Simulation summary

Ti3Ir2Zn3 (P-62m, hexagonal), (10-10) face, film 6.0 angstroms in thickness
functional: DFT (r2SCAN)
work function: 4.12 eV

Ti8Al (I4/mmm), (001) surface, 5.9 Å film
functional: hybrid DFT (HSE06)
work function: 3.80 eV

MgYGe (I4/mmm, tetragonal), (001) face, film 7.6 angstroms in thickness
functional: AM05
work function: 2.36 eV

CaPdAlSi2 (I-4m2), (100) surface, 8.1 Å film
functional: N12
work function: 3.81 eV

V2PdAgS4 (P-3m1, trigonal), (11-20) face, film 6.2 angstroms in thickness
functional: r2SCAN+rVV10
work function: 4.79 eV

BaLa2O2 (I4/mmm, tetragonal), (101) face, film 8.1 angstroms in thickness
functional: DFT-PBEsol
work function: 2.30 eV

Ti2MoAl, (110) film, around 14 angstroms thick, outermost titanium swapped out for tungsten
functional: LDA+SOC
work function: 5.13 eV

Au4Si (C222_1, orthorhombic), (001) face, film 7.8 angstroms in thickness
functional: DFT (r2SCAN)
work function: 4.91 eV

Ba2PoMnO6 (Fm-3m, cubic), (110) face, film 8.7 angstroms in thickness
functional: vdW-DF-C09
remark: not the ground state
work function: 3.76 eV

ScNiAl (P-62m, hexagonal), (10-10) face, film 5.9 angstroms in thickness
functional: hybrid DFT (HSE06)
work function: 3.23 eV

Ca3Mg2In3 (Immm), (010) surface, 12.3 Å film
functional: r2SCAN+D3(BJ)-ATM
work function: 3.31 eV

C (P6/mmm), sheet, 1 layer
functional: hybrid DFT (HSE06)
remark: doubtful
work function: 4.28 eV
expt.: C (graphene, P63/mmc): work function = 4.31 eV (monolayer, film, 300 K, scanning Kelvin probe microscopy with gold-calibrated tip)

TiNbVIr (F-43m, cubic), (110) face, film 8.7 angstroms in thickness
functional: HSE12s
work function: 4.52 eV

Ti3Ru (Immm, orthorhombic), (010) face, film 13.3 angstroms in thickness
functional: DFT (r2SCAN)
work function: 4.50 eV

Ti5AlPb2 (I4/mcm, tetragonal), (100) face, film 10.6 angstroms in thickness
functional: hybrid DFT (HSE06)
work function: 4.37 eV

CoCu2Al4, (100) film, ~12 Å thick, indexed on the ordered crystal's axes, outermost Al replaced by Mg
functional: DFT-PBEsol
work function: 3.68 eV

HfTiSSe3, neutral S vacancy defect in a sheet, supercell size: 36 atoms
functional: DFT (r2SCAN)
work function: 5.12 eV

CaMgAuAl (C2/m), (110) surface, 8.1 Å film
functional: TASK
work function: 3.74 eV

YNi4As2 (P4_2/mnm, tetragonal), (001) face, film 7.5 angstroms in thickness
functional: DFT-PBEsol
work function: 4.37 eV

TlCuF3 (I4/mcm), (100) surface, 5.9 Å film
functional: r2SCAN+rVV10+SOC
work function: 6.16 eV

SrCaAg (C2/m), (110) surface, 12.1 Å film
functional: hybrid DFT (HSE06)
work function: 2.52 eV

L11-ordered AuCu, (11-20) face, film 12.7 angstroms in thickness
functional: DFT-PBEsol
work function: 4.79 eV

Pt2Cu3Al2 (R3m, rhombohedral), (11-20) face, film 6.9 angstroms in thickness
functional: DFT (LDA)
work function: 4.66 eV

Ti3Ge2 (P4/mbm, tetragonal), (100) face, film 10.1 angstroms in thickness
functional: WC
work function: 3.55 eV

Hf4AlP (P4/mcc), (101) surface, 6.1 Å film
functional: hybrid DFT (HSE06)
work function: 3.54 eV

RhZnSn (F-43m, cubic), (110) face, film 10.7 angstroms in thickness
functional: HISS
work function: 4.46 eV

Ti6RuFe, (100) film, ~11 Å thick ({110} of the parent tetragonal lattice), outermost Fe replaced by Co
functional: AM05
work function: 3.50 eV

Hf5Zr2N2 (C2/m, monoclinic), (010) face, film 4.4 angstroms in thickness
functional: DFT-PBEsol
work function: 3.52 eV

EuZn2Sn2 (P4/nmm, tetragonal), (100) face, film 4.5 angstroms in thickness
functional: hybrid DFT (HSE06)
work function: 4.14 eV

Ca4Mg3 (R-3, rhombohedral), (10-10) face, film 8.6 angstroms in thickness
functional: DFT-PBEsol
work function: 3.03 eV

Ta5WC6 (C2/m, monoclinic), (100) face, film 14.1 angstroms in thickness
functional: hybrid DFT (HSE06)
work function: 4.08 eV

SrRh2As2 (I4/mmm, tetragonal), (101) face, film 7.6 angstroms in thickness
functional: DFT-PBEsol
work function: 4.03 eV